{"compound": "hexagonal ReS2Te2W", "space_group": "P-6m2", "method": "PBE+D3(BJ)", "electronic DOS in a window of about ±0.2 eV centered on the Fermi energy [states/eV per atom]": 0.335}
{"compound": "rhombohedral AsGaInSb", "space_group": "R3m", "method": "PBE", "formation enthalpy [eV atom⁻¹]": -0.21}
{"compound": "Cl2Pb", "system": "2D sheet, under an in-plane biaxial strain of +1.5%", "method": "PBEsol", "strain-induced change in total energy [meV/atom]": 1.240, "mean in-plane 2D stress (positive = tensile) [N/m]": 0.309}
{"compound": "B2 RuAl", "space_group": "Pm-3m", "system": "+3% biaxial strain in the (001) plane", "method": "CHGNet 0.3.0 (machine-learned potential)", "strain-induced change in total energy [meV/atom]": 15.68, "avg. in-plane stress (+ = tension) [GPa]": 6.327}
{"compound": "monoclinic AlO3Sc", "space_group": "Cm", "method": "RPBE", "remark": "doubtful", "effective mass of electrons [m0]": 1.70}
{"compound": "thiospinel Co3S4", "measured": "volume = 14.84 Å³/atom (diffraction)", "method": "PBE", "volume [Å³/atom]": 14.3}
{"compound": "tetragonal Ba2BiMn2Sb3", "space_group": "I4mm", "method": "PET-OMat-S (machine-learned potential)", "remark": "without LO-TO splitting", "highest-frequency Γ mode without LO–TO splitting [cm⁻¹]": 187}
{"compound": "CuPt-ordered GaAlAs2", "space_group": "R3m", "method": "PBE", "volume [Å³/atom]": 23.8}
{"compound": "tetragonal LiSb2SnTl", "space_group": "P-4m2", "method": "MACE-MPA-0 (machine-learned potential)", "formation enthalpy [eV atom⁻¹]": -0.11}
{"compound": "Ta3Ru8Al", "space_group": "R3m", "method": "r2SCAN", "volume [Å³/atom]": 15.2}
{"compound": "orthorhombic HfReV", "space_group": "Imma", "system": "+1% axial strain in the [100] direction", "method": "PET-MAD-S 1.6 (machine-learned potential)", "volume [Å³/atom]": 16.6}
{"compound": "CdZnS2", "space_group": "Pmc21", "method": "PET-MAD-S 1.6 (machine-learned potential)", "lowest zone-centre optic mode frequency (negative when imaginary) [cm⁻¹]": 45.66}
{"compound": "Pt4GeSi3", "space_group": "Pm", "system": "+1% biaxial strain in the (001) plane", "method": "PBE", "unit-cell parameter a [Å]": 5.766, "b-axis length [Å]": 3.688, "unit cell dimension c [Å]": 5.990, "mass density [g/cc]": 12.22, "average nearest-neighbor distance [Å]": 2.449, "distance from platinum to the closest atom in its first coordination shell [Å]": 2.422}
{"compound": "Ru2IrNiSi8", "space_group": "P2/m", "system": "-1% biaxial strain in the (001) plane", "method": "PBEsol", "electronic DOS in a window of about ±0.4 eV centered on the Fermi energy [states/eV per atom]": 0.411, "strain-induced change in total energy [meV/atom]": 1.183, "avg. in-plane stress (+ = tension) [GPa]": -1.065}
{"compound": "cubic MoO6Sr2Zn", "system": "(110) plane strained biaxially by -3%, remaining dimensions unchanged", "method": "PET-MAD-S 1.6 (machine-learned potential)", "strain-induced change in total energy [meV/atom]": 25.78, "avg. in-plane stress (+ = tension) [GPa]": -11.97}
{"compound": "PbSb2Se2Te2", "system": "sheet", "method": "HSE06", "remark": "doubtful: the step to a band edge, which was taken from another method's bands, may not hold here", "E_vac − E_VBM [eV]": 5.61}